Computed values

formula  symmetry  system  method  remark  work function [eV]  measured
(100) BaIn2SiGe surface  I4mm  slab thickness = 4.6 Å  GGA-PBEsol  -  3.64  -
NbAs2 (niobium diarsenide)  C2/m  (100) facet, slab thickness = 16.4 Å  r²SCAN  -  4.86  -
(110) FeNiZnSn surface  P4mm  slab thickness = 8.6 Å  WC  -  4.22  -
NbS2 (niobium disulphide)  R-3m  2D slab, 2-layer slab  LDA  -  5.61  -
Fe  Fm-3m  (111) surface, 15.7 Å film  r²SCAN  doubtful  5.22  Fe (Im-3m): work function 4.81 eV ((111) face)
CrTaO4 (chromium tantalate)  Cmmm  (100) facet, slab thickness = 13.0 Å  optB88-vdW  -  5.34  -
(100) NiPtGeSi surface  Pmn21  slab thickness = 5.3 Å  GGA-PBE  -  4.65  -
(001) KFeSe2 surface  C2/c  slab thickness = 10.4 Å  LDA  not the ground state  4.60  -
(10-10) ordered Zr0.5Ti0.5N surface  R-3m  slab thickness = 4.5 Å  GGA-PBE  -  3.92  -
(110) Fe2RuPb surface  Fm-3m  slab thickness = 8.7 Å  GGA-PBEsol  -  4.38  -
C  R-3m  sheet, 2 layers  LDA  doubtful  4.50  C (graphene, P63/mmc): work function 4.6 eV (monolayer)
AlCl3 (aluminium chloride)  -  substitutional Cd impurity at the Al site in a sheet, 1 out of 8  r²SCAN  -  8.06  -